Simulation summary

## KInSe2 (I-42d), -2% biaxial strain in the (001) plane
PET-OMat-S (machine-learned potential) results
energy relative to the unstrained structure: 2.641 meV atom⁻¹
direction-averaged in-plane stress σip (positive for tension): -0.555 GPa

## Be3Zn3S4Se2 (Cm), uniaxially strained by -0.5% along [001]
DFT-PBE results
CBM effective mass: 0.22 m₀

## PdAuSn8 (C222)
DFT-PBEsol results
remark: doubtful: it includes the strain energy of another functional's geometry
E_f: -0.2 eV/atom

## ordered Ge0.25Si0.75C (P3m1), -1% biaxial strain parallel to (0001)
DFT (r2SCAN) results
atomic volume: 11 A^3/atom

## SnBi (P63/mmc)
DFT-PBEsol results
density of states within about 0.2 eV of the Fermi energy: 0.538 states/eV per atom

## trigonal tellurium
DFT-PBEsol results
elastic stiffness constant C44: 45.56 GPa
Hill-averaged Poisson ratio: 0.236
polycrystalline longitudinal sound velocity: 3.204 km/s
transverse sound velocity vt of the polycrystalline aggregate: 1.884 km/s
elastic Debye temperature θD: 195.7 K
observed: C44 31.4 GPa (trigonal, single crystal), Poisson's ratio 0.33 (hexagonal), longitudinal speed of sound 2610 m/s (hexagonal, 293 K), transverse speed of sound 1.41 km/s (polycrystal, 98% dense, ultrasonic pulse-echo), Debye temperature 153 K (trigonal)

## 2H-Si0.5Ge0.5
PET-OMAD-S (machine-learned potential) results
B0: 77 GPa

## Ru2Ni2SiGe3 (Pm)
DFT-PBEsol results
remark: doubtful
density of states within about 0.2 eV of the Fermi energy: 0.212 states/eV per atom

## Zr3TaAl2C2 (P3m1)
PW91 results
atomic volume: 17 A^3/atom

## In3GaTe2Se2 (P3m1), +1.6% uniaxial strain along [11-20]
HSEsol results
remark: doubtful: the gap is so narrow that the bands may be crossed or inverted
computed VBM–CBM gap: 0.0 eV

## Mg2ZnO3 (I4/mmm), -1.6% biaxial strain parallel to (001)
DFT-PBEsol results
remark: without LO-TO splitting
maximum zone-center phonon frequency (no LO-TO splitting): 552 cm⁻¹

## Li2TaNbO6 (C2), +1% biaxial strain parallel to (100)
DFT-PBEsol results
energy relative to the unstrained structure: 0.639 meV atom⁻¹
direction-averaged in-plane stress σip (positive for tension): 1.325 GPa

## Mg4Ga2O7 (P6_3/mmc), P = 8 GPa
DFT-PBEsol results
atomic volume: 11 A^3/atom

## Hf3SnS8 (I-42m)
DFT-PBE results
atomic volume: 21 A^3/atom

## Ta2NbN3 (Imm2), uniaxially strained by +1.2% along [001]
DFT-PBEsol results
longest Nb bond length in the first coordination shell: 2.245 angstrom
average transverse strain: -0.253 %

## Lu2NiSiS6 (P4/mmm)
DFT (r2SCAN) results
atomic volume: 18 A^3/atom

## Cd2Zn2S3Se (P3m1), +1.5% biaxial strain parallel to (0001)
DFT-PBEsol results
atomic volume: 23 A^3/atom

## InSbNi2O6 (R3), +1% biaxial strain parallel to (0001)
DFT-PBEsol results
maximum local spin moment: 1.393 μ_B
energy relative to the unstrained structure: 1.905 meV atom⁻¹
direction-averaged in-plane stress σip (positive for tension): 2.800 GPa
observed: unstrained InSbNi2O6 (trigonal corundum-related Ni3TeO6 type, R3): ordered moment 1.89 μB (for Ni, 1.7 K, neutron powder diffraction)

## iron(II) iodide (FeI2) (P4/mmm), lattice parameters set to CuI2 values
PBE+D3(BJ) results
remark: doubtful
density of states within about 0.2 eV of the Fermi energy: 1.521 states/eV per atom
average electron speed at the Fermi level: 2.116 10⁵ m/s

## Al3GaSb2As2 (Cmm2), +3.6% biaxial strain parallel to (001)
PET-OMAD-S (machine-learned potential) results
atomic volume: 27 A^3/atom

## tungsten disulfide (WS2), nanosheet
DFT-PBE results
remark: without LO-TO splitting
maximum zone-center phonon frequency (no LO-TO splitting): 426 cm⁻¹

## WSeTe, sheet
DFT (LDA) results
remark: doubtful
VBM depth below vacuum: 5.7 eV

## AuGaCl4 (C2/m), P = 1 GPa
PBE+D3(BJ) results
atomic volume: 22 A^3/atom

## B20 CoGe (P213), at 10 GPa
SevenNet-0 (machine-learned potential) results
atomic volume: 12 A^3/atom